Calculated properties

formula & space group & system & method & remark & result & lab value \\
\hline
NbAu2 & P6/mmm & at 12 GPa & PET-OMAD-S (machine-learned potential) & without LO-TO splitting & highest optical phonon frequency at Γ 199 1/cm & - \\
TiMo3CN & Imm2 & - & DFT-PBEsol & - & electronic density of states near the Fermi level (within about 0.2 eV) 0.487 states/eV per atom; modulus of rigidity (Hill average) 152.2 GPa; Hill-averaged Young's modulus 383.9 GPa; directionally averaged bare plasma frequency 4.060 eV; direction-averaged ρλ 12.24 10⁻¹⁶ Ω m²; VRH Poisson's ratio 0.261 & - \\
beta-PbO₂ & - & - & DFT (LDA) & without LO-TO splitting & highest optical phonon frequency at Γ 647 1/cm & highest zone-centre phonon 653 cm⁻¹ (Raman) \\
hexagonal LiBrF₂ & P6₃/mmc & - & DFT-PBEsol & - & cell volume per atom 15.1 A^3/atom & - \\
orthorhombic indium gallium aluminum phosphide (InGaAl₂P₄) & Amm2 & - & DFT-r2SCAN & - & minimum optical phonon frequency ω_min at the Γ point (imaginary modes negative) 66.26 1/cm; average lattice thermal conductivity at room temperature 32.85 W/(m·K); Tr(κ_L)/3 at room temperature with zero isotopic mass variance 33.23 W/(m·K) & - \\
monoclinic Zr₂S₃Te & Pm & - & r2SCAN+D3(BJ) & - & cell volume per atom 25.3 A^3/atom & - \\
tetragonal Ru₃CuAl₄ intermetallic & P4/mmm & - & DFT-HSE06 & doubtful: it includes the strain energy of another functional's geometry & formation energy from the elements -0.78 eV atom⁻¹ & - \\
tetragonal calcium magnesium tin germanide (Ca₄Mg₄Sn₃Ge) & I4mm & - & DFT-PBEsol & - & cell volume per atom 25.9 A^3/atom & - \\
PdO2F & C2221 & - & DFT-r2SCAN & - & electronic density of states near the Fermi level (within about 0.2 eV) 0.460 states/eV per atom & - \\
monoclinic sodium lithium zirconium oxide (Na₂Li₂ZrO₄) & C2/m & - & DFT-PBEsol & - & Debye temperature Θ_D from the average sound velocity 525.4 K & - \\
triclinic molybdenum tungsten oxide (Mo₃WO₁₂) & P1 & ε_biax = -1.5% in the (001) plane & r2SCAN+SOC & - & cell volume per atom 12.9 A^3/atom & - \\
monoclinic beryllium zinc selenide (Be₂ZnSe₃) & Cc & ε_biax = +1.2% in the (001) plane & DFT-r2SCAN & - & calculated minimum direct energy gap 3.370 eV & - \\
CuAu-ordered GaAlAs₂ & P4̄m2 & -2.25% biaxial (100) strain at constant perpendicular cell length & optPBE-vdW & - & calculated minimum direct energy gap 0.954 eV & - \\
Ta10VCr & C2/m & - & DFT-PBEsol & - & minimum optical phonon frequency ω_min at the Γ point (imaginary modes negative) 85.92 1/cm & - \\
cubic KSrHgBi intermetallic & F4̄3m & - & DFT-HSE06 & - & calculated energy gap 1.06 eV & - \\
trigonal tin platinum selenide (Sn₂PtSe₆) & P3̄m1 & - & SCAN+rVV10 & - & cell volume per atom 24.6 A^3/atom & - \\